First-principles data

At the r2SCAN level, Ta2ZnS4 in #164 (remark: doubtful) shows a mean density of states in a window of roughly ±0.2 eV centred on E_F of 0.128 states/eV per atom. According to PET-OMat-S (machine-learned potential), the (110) face of InP (indium(III) phosphide) (4.2 Å thick film) has a γ_surf of 0.5 J m-2. In experiments on it, the surface energy is 0.86 J/m² ((110) face, fracture surface energy). According to PBEsol, LuGaO3 in #161 has a formation enthalpy of -2.9 eV atom⁻¹. At the PBE level, monoclinic aluminium niobate(100) (11.6 Å thick film) (remark: doubtful: it includes the strain energy of another functional's geometry) shows a γ_surf of 1.3 J m-2. At the PBEsol level, GeBiSbTe4 in #12 shows a mean density of states in a window of roughly ±0.4 eV centred on E_F of 0.440 states/eV per atom. According to PBE, HfGeSn2O8 in #71 has a mean Ge–neighbor distance (6 nearest neighbors) of 1.962 Å. According to r2SCAN, the (101) face of sellaite (magnesium difluoride) (7.7 Å thick film) has a γ_surf of 0.9 J m-2. At the PBE+D3(BJ) level, a neutral H vacancy in H2CdO2 in P-3m1 (30-atom cell) shows a net magnetic moment of the simulation cell (spin only) of 0.998 μB and a largest atomic spin magnetic moment of 0.523 μB. According to PBEsol, Pb5Se2Te3 in #12 has an a of 14.09 Å, a lattice parameter b of 6.327 Å, a c-axis length of 9.965 Å, a crystal density of 8.329 g/cc, an average nearest-neighbor distance ⟨d_NN⟩ of 3.086 Å and a β angle of the conventional unit cell of 134.9 °. According to LDA, ScAlN2(11-20) in #166 (9.1 Å thick film) has an electron affinity of 3.2 eV. At the r2SCAN+SOC level, Hf2Ti3CN4 in #166 shows a mean density of states in a window of roughly ±0.4 eV centred on E_F of 0.353 states/eV per atom. At the LDA level, the (110) surface of AlSb in Cmcm (8.4 Å film) shows a work function Φ of 5.0 eV. When AlSb (phase not stated) is measured, the work function is 4.86 eV (single crystal, (110) face, n-type). According to PBEsol, LaY2N3 in #164 has an a of 3.519 Å and a c-axis length of 8.685 Å. According to PET-MAD-S 1.6 (machine-learned potential), Si(Al) (site 1 of 4) in CuAl7 in #12 (1 of 21 replaced) has a ΔE_sub of 0.5 eV. According to PBEsol, HfZr2N3 in #164 has a formation enthalpy of -2.0 eV atom⁻¹. At the PBE level, double perovskite La2CoRuO6(010) (8.6 Å thick film) shows a γ_surf of 1.1 J m-2. According to r2SCAN+D3(BJ), Va(S)⁰ (next to 2 Nb and 1 Sn) in SnNbVS6 in #8 (27-site supercell) has a mean density of states in a window of roughly ±0.4 eV centred on E_F of 0.303 states/eV per atom, a degree of spin polarisation around E_F of 23.25 %, a net magnetic moment of the simulation cell (spin only) of 4.984 μB and a largest atomic spin magnetic moment of 1.325 μB. At the HSE06 level, v(Si)⁰ (site 3 of 3) in orthorhombic barium silicide (24-site supercell) (remark: doubtful) shows a calculated max. energy gap near E_F of 0.714 eV. In experiments on undoped BaSi2 (orthorhombic BaSi2 type, Pnma), the band gap is 1.3 eV (300 K, indirect). According to RPBE+D3, CaCdZn(010) in #46 (16.0 Å thick film) has a mean density of states in a window of roughly ±0.2 eV centred on E_F of 0.595 states/eV per atom. At the MACE-MPA-0 (machine-learned potential) level, α-quartz germanium oxide shows an average volume per atom of 14 Å^3/atom. When it is measured, the volume is 13.53 Å³/atom (diffraction). According to LDA, a freestanding sheet of rhombohedral tungsten disulphide (1-layer slab) has an electron affinity of 4.0 eV. At the PBE level, YScAlN3(100) in #12 (4.8 Å thick film) shows an average nearest-neighbor distance ⟨d_NN⟩ of 2.034 Å, a distance between the top and bottom atomic planes of the slab of 3.778 Å and a separation of the closest pair of atoms of 1.835 Å. At the PET-OMat-S (machine-learned potential) level, the (110) surface of ZrMoSi in Fmmm (8.8 Å film) shows a γ_surf of 2.1 J m-2. According to PBEsol, ZrWC2 in #187 has a mean density of states in a window of roughly ±0.2 eV centred on E_F of 0.175 states/eV per atom, a shear modulus (VRH average) of 163.6 GPa, an isotropic Young's modulus in the Voigt–Reuss–Hill (VRH) scheme of 417.1 GPa, a second-order elastic constant C11 of 556.0 GPa, a second-order elastic constant C12 of 193.2 GPa and a second-order elastic constant C13 of 162.6 GPa.